PBE+D3(BJ) run on AlAs (aluminum arsenide), -1.5% biaxial strain in the (001) plane finished: calculated minimum direct band gap = 2.090 eV; vs experiment: unstrained AlAs (F-43m): smallest direct gap = 3.02 eV (at room temperature)
GW (G0W0 from LDA) run on NaCl-type sodium bromide, +3% biaxial strain in the (111) plane finished: calculated minimum direct band gap = 6.350 eV; vs experiment: unstrained NaBr (NaCl structure, Fm-3m): band gap = 7.5 eV (approximate value)
WC run on Al2AsSb (P-4m2), at 2 GPa finished: calculated minimum direct band gap = 0.591 eV
PBEsol run on CdZn2S3 (P3m1) finished: calculated minimum direct band gap = 1.408 eV